Computed values

Formula & Symmetry & System & Method & Remark & Work function φ [eV] & observed \\
\hline
TiNbC & P3m1 & (11-20) surface, 7.6 Å film & GGA-PBEsol & - & 3.34 & - \\
ordered Sn0.5Ge0.5Sb2Te4 & - & substitutional Pb impurity at the Sb site (site 3 of 4) in a sheet, 25% Pb-doped & optB88-vdW & doubtful & 5.00 & - \\
IrTe2(10-10) surface & P-3m1, trigonal & slab thickness = 3.4 Å & optB88-vdW & - & 5.23 & IrTe2 (P-3m1): work function = 5.3 eV (single crystal, (001) face, 298 K, photoemission secondary-electron edge) \\
aurostibite (AuSb2) & - & (001) face, slab thickness = 10.2 Å & revPBE & - & 4.08 & - \\
WC-type NbN(11-20) surface & - & slab thickness = 4.4 Å & GGA-PBEsol & - & 3.89 & NbN (phase not stated): work function = 3.92 eV \\
delafossite PdCoO2(11-20) surface & R-3m, rhombohedral & slab thickness = 4.2 Å & DFT-LDA & - & 5.03 & PdCoO2 (R-3m): work function = 7.8 eV (single crystal, (0001) face, scanning tunnelling microscopy) \\
TaS2 & R-3m, rhombohedral & 2D sheet, 2-layer slab & rev-vdW-DF2 & - & 5.28 & TaS2 (P63/mmc): work function = 5.6 eV \\
TiAg(100) surface & P4/nmm, tetragonal & slab thickness = 5.7 Å & r²SCAN & - & 3.56 & - \\
YAs & - & (001)-oriented film, t ≈ 12 Å, outermost Y atoms replaced with Sc & r²SCAN & - & 4.47 & - \\
InBi & - & (100) film, about 10 Å thick, with P for the outermost Bi & PBEsol+D3(BJ) & - & 4.42 & - \\
ε-FeSi(001) surface & - & slab thickness = 11.2 Å & GGA-PBE & doubtful & 4.56 & - \\
W & Im-3m & (110) surface, 4.5 Å film & GGA-PBEsol & - & 4.64 & work function = 5.3 eV (single crystal, (110) face, Richardson work function, from slope of Richardson plot, thermionic emission) \\
HfNbC2(110) surface & P4/mmm, tetragonal & slab thickness = 9.1 Å & GGA-PBEsol & doubtful & 3.64 & - \\
ThGaSi & I-4m2 & (100) surface, 6.2 Å film & GGA-PBEsol & - & 3.85 & - \\
Mo2ReS5Se & Cm, monoclinic & 2D sheet, 2-layer slab & optB88-vdW & doubtful & 4.41 & - \\
TiW2 & C2/m & (100) surface, 15.7 Å film & r²SCAN & - & 3.70 & - \\